HSE06 predicts that triclinic ZnRb₂P₂Se₆ [P-1] has a computed largest Eg near the Fermi energy of 2.728 eV and a computed highest occupied to lowest unoccupied eigenvalue gap of 2.728 eV.
PBEsol gives a neutral Si vacancy (site 3 of 5) in GeSi5 [P63mc] (48-atom cell) (remark: doubtful: the cell, or its vacuum, may be too small for this result) a computed largest Eg near the Fermi energy of 0.213 eV and a computed highest occupied to lowest unoccupied eigenvalue gap of 0.213 eV.
HSE06 predicts that N incorporated on the C sublattice (3-fold site) in monoclinic ZnC₄H₄O₄ [C2] (1 out of 16) has a computed largest Eg near the Fermi energy of 3.293 eV, a computed highest occupied to lowest unoccupied eigenvalue gap of 3.293 eV, a total spin moment per cell of 1 μB and a highest spin magnetic moment among all atomic sites of 0.340 μB.
PBEsol predicts that trigonal HgCd₅S₂Se₄ [P3] has a computed largest Eg near the Fermi energy of 0.376 eV and a computed highest occupied to lowest unoccupied eigenvalue gap of 0.376 eV.
LDA gives rhombohedral AuRb₂Cl [R-3m] a computed largest Eg near the Fermi energy of 2.578 eV and a computed highest occupied to lowest unoccupied eigenvalue gap of 2.578 eV.
r2SCAN predicts that Sc substituting for Zr in ZrSiO4 [I41/amd] (25% Sc) has a computed largest Eg near the Fermi energy of 5.199 eV and a computed highest occupied to lowest unoccupied eigenvalue gap of 0.000 eV. When undoped ZrSiO4 (I41/amd) is measured, the band gap is 7.1 eV (estimate from synchrotron-excited luminescence spectra).
WC gives Bi incorporated on the Mg sublattice in orthorhombic MgAl₂O₄ (magnesium aluminum oxide) [Cmcm] (1 out of 10) a computed largest Eg near the Fermi energy of 4.218 eV and a computed highest occupied to lowest unoccupied eigenvalue gap of 0.000 eV.
SOGGA gives trirutile nickel tantalate a computed largest Eg near the Fermi energy of 0.790 eV and a computed highest occupied to lowest unoccupied eigenvalue gap of 0.790 eV.
HISS gives a sheet of SiC a computed largest Eg near the Fermi energy of 3.742 eV and a computed highest occupied to lowest unoccupied eigenvalue gap of 3.742 eV.
HSE12s predicts that a neutral Pb interstitial in Pb5SnS5Te [Cm] (36-atom cell) has a computed largest Eg near the Fermi energy of 0.647 eV and a computed highest occupied to lowest unoccupied eigenvalue gap of 0.325 eV.
LAK predicts that Pd substituting for Sn in SnS2 [I41/amd] (1 in 8) has a computed largest Eg near the Fermi energy of 1.352 eV and a computed highest occupied to lowest unoccupied eigenvalue gap of 1.352 eV. When undoped SnS2 (P-3m1) is measured, the band gap is 2.34 eV (indirect absorption edge at 5-300 K).
r2SCAN+rVV10 predicts that a neutral Cu interstitial in SnSi3 [Cm] (40-atom cell) has a computed largest Eg near the Fermi energy of 0.221 eV and a computed highest occupied to lowest unoccupied eigenvalue gap of 0.000 eV.
WC predicts that orthorhombic ZrBr₂Cl [Amm2] has a computed largest Eg near the Fermi energy of 1.330 eV and a computed highest occupied to lowest unoccupied eigenvalue gap of 0.000 eV.
DD-PBE0 gives monoclinic Cd₃SSe₂ [Cc] a computed largest Eg near the Fermi energy of 1.705 eV and a computed highest occupied to lowest unoccupied eigenvalue gap of 1.705 eV.
optB88-vdW predicts that hexagonal Ti₂Cl₃Br₃ [P-62m] has a computed largest Eg near the Fermi energy of 0.754 eV and a computed highest occupied to lowest unoccupied eigenvalue gap of 0.230 eV.
sX-LDA predicts that Ag incorporated on the Cu sublattice in chalcopyrite copper gallium telluride [I-42d] (25% Ag doping) has a computed largest Eg near the Fermi energy of 1.312 eV and a computed highest occupied to lowest unoccupied eigenvalue gap of 1.312 eV. In experiments on undoped CuGaTe2 (chalcopyrite, I-42d), the band gap is 1.18 eV.
HSE06+D3(BJ) gives neutral S on the Se site (site 2 of 5) in trigonal Ga₂In₄Se₅S [P3m1] (36-atom simulation cell) a computed largest Eg near the Fermi energy of 1.260 eV and a computed highest occupied to lowest unoccupied eigenvalue gap of 1.260 eV.
HSE06 gives O substituting for F in BaPbF6 [R-3m] (2.08% O) a computed largest Eg near the Fermi energy of 4.130 eV, a computed highest occupied to lowest unoccupied eigenvalue gap of 4.130 eV, a total spin moment per cell of 1 μB and a highest spin magnetic moment among all atomic sites of 0.914 μB.
MS-B86bl gives Bi incorporated on the Zn sublattice (site 2 of 2) in orthorhombic Zn₃Mg₅Se₈ [Cmm2] (1 out of 6) a computed largest Eg near the Fermi energy of 0.966 eV and a computed highest occupied to lowest unoccupied eigenvalue gap of 0.362 eV.
HSE06 predicts that Pb substituting for Al (site 2 of 2) in Ga3AlAs4 [R3m] (1 in 6) (remark: doubtful: differences from other cells or methods may come from unequal k-meshes, smearings or other settings) has a computed largest Eg near the Fermi energy of 0.709 eV, a total spin moment per cell of 1 μB and a highest spin magnetic moment among all atomic sites of 0.103 μB. As measured, Ga0.75Al0.25As (alloy, F-43m) has a band gap of 1.81 eV (film, 300 K, direct, reflectivity).
HSE06 predicts that P substituting for S (next to 3 Ba and 3 Pb) in BaPb2S3 [P-3m1] (8.33% P) has a computed largest Eg near the Fermi energy of 1.566 eV and a computed highest occupied to lowest unoccupied eigenvalue gap of 0.000 eV.
N12-SX predicts that Ga incorporated on the In sublattice (site 4 of 6) in monoclinic In₈P₅As₃ [Cm] (6.25% Ga doping) has a computed largest Eg near the Fermi energy of 1.155 eV and a computed highest occupied to lowest unoccupied eigenvalue gap of 1.155 eV.
PBEsol+SOC gives CdI2-type silicon disulfide a computed largest Eg near the Fermi energy of 1.280 eV and a computed highest occupied to lowest unoccupied eigenvalue gap of 1.280 eV.
vdW-DF gives Cl incorporated on the S sublattice (next to 3 Cd and 3 Pb) in rhombohedral CdPb₃S₂Se₂ [R3m] (1 out of 8) a computed largest Eg near the Fermi energy of 0.761 eV and a computed highest occupied to lowest unoccupied eigenvalue gap of 0.000 eV.
PBEsol predicts that Mg incorporated on the Ga sublattice (site 1 of 2) in monoclinic Al₂Ga₂InSb₅ [Cm] (1 out of 6) has a computed largest Eg near the Fermi energy of 0.552 eV and a computed highest occupied to lowest unoccupied eigenvalue gap of 0.000 eV.
HSEsol predicts that trigonal Cd₃MgSe₂Te₂ [P3m1] has a computed largest Eg near the Fermi energy of 1.117 eV and a computed highest occupied to lowest unoccupied eigenvalue gap of 1.117 eV.
HSE06 gives Cd incorporated on the Bi sublattice in tetragonal Bi₂MnS₄ [I4₁/amd] (1 out of 8) a computed largest Eg near the Fermi energy of 2.013 eV and a computed highest occupied to lowest unoccupied eigenvalue gap of 0.000 eV.
vdW-DF2 predicts that a neutral K self-interstitial in tetragonal Na₂KCsTe₂ [P4mm] (24-atom simulation cell) has a computed largest Eg near the Fermi energy of 1.788 eV and a computed highest occupied to lowest unoccupied eigenvalue gap of 0.000 eV.
optB88-vdW predicts that monoclinic AuCuF₅ [C2/c] (remark: doubtful: the run may have ended in a false, metastable or unconverged electronic or spin state) has a computed largest Eg near the Fermi energy of 0.778 eV and a computed highest occupied to lowest unoccupied eigenvalue gap of 0.000 eV.
evGW@r2SCAN gives Se incorporated on the Br sublattice in hexagonal lanthanum(III) bromide [P6₃/m] (1 out of 18) a computed largest Eg near the Fermi energy of 3.095 eV and a computed highest occupied to lowest unoccupied eigenvalue gap of 2.911 eV. Experiment gives undoped LaBr3 (P63/m) an optical gap of 5.4 eV (10 K, synchrotron luminescence excitation spectra).
HSE06 gives Ge substituting for Sb in SbFeO2F2 [C2/c] (1 in 6) a computed largest Eg near the Fermi energy of 1.675 eV, a computed highest occupied to lowest unoccupied eigenvalue gap of 0.068 eV, a total spin moment per cell of 0.999 μB and a highest spin magnetic moment among all atomic sites of 4.294 μB.
PBEsol predicts that rhombohedral Al₆N₅As [R3] has a computed largest Eg near the Fermi energy of 2.058 eV and a computed highest occupied to lowest unoccupied eigenvalue gap of 2.058 eV.